DFT results

1. Ba2ZnSbO6 (Fm-3m): vdW-DF2 Poisson's ratio (Hill average) 0.350, longitudinal speed of sound in a polycrystal 4.867 km/s, transverse speed of sound in a polycrystal 2.337 km/s, elastic Debye temperature 316.5 K
2. cubic RuTe2 (ruthenium ditelluride) (Pa-3): HSEsol calculated band gap 0.71 eV [experiment: band gap 0.39 eV (single crystal, optical absorption)]